Calculated properties

Compound  Symmetry  Method  Bulk elastic modulus [GPa]  observed
LiInS2  R-3m, no. 166  MACE-MPA-0 (machine-learned potential)  54  -
RuPtRhAl3  Amm2, no. 38  PET-MAD-S 1.6 (machine-learned potential)  166  -
PdGa2  I4/mcm, no. 140  HSE06  106  -
CaZnO2  Pnma, no. 62  PET-OMAD-S (machine-learned potential)  109  -
zircon (ZrSiO4)  -  r2SCAN  227  bulk modulus = 224.9 GPa (zircon, single crystal, 300 K, single-crystal X-ray diffraction in diamond-anvil cell)
KLiMgO2  C2/m, no. 12  PBEsol  59  -
In3Sn  I4/mmm, no. 139  PET-OMat-S (machine-learned potential)  38  -
Sr3PCl3  Pm-3m  PET-OMat-S (machine-learned potential)  34  -
LuScCu2O2Te2  P4mm, no. 99  PBEsol  89  -
Y6Al2O  Fm-3m, no. 225  SevenNet-l3i5 (machine-learned potential)  57  -
HfTiZnIn  P4mm  PBEsol  113  -
YIrP2  I-4m2, no. 119  HSE06  149  -
RbCdP  P-6m2, no. 187  PBEsol  32  -
AlZr2Au3  P4/mmm, no. 123  PBEsol  148  -
LuMoO4I  C2/m, no. 12  PBEsol  76  -
ordered MgS0.5Se0.25Te0.25  Cm, no. 8  PET-OMAD-S (machine-learned potential)  62  -
LiMgP  R-3m, no. 166  PBEsol+D3(BJ)  57  -
RbRhO2  R-3m, no. 166  SevenNet-0 (machine-learned potential)  96  -
ordered Sc0.5In0.25Ga0.25N  Cmmm, no. 65  PET-OMAD-S (machine-learned potential)  193  -
Y2Fe2BC  Imma  PBEsol  85  -
MgLuNO  P4/mmm  r2SCAN  173  -
GaAl2BN4  Pm, no. 6  HSE06  234  -
MgAl2Te4  I-4, no. 82  N12  28  -
ZrTiSi  I4/mmm, no. 139  HSE06  143  -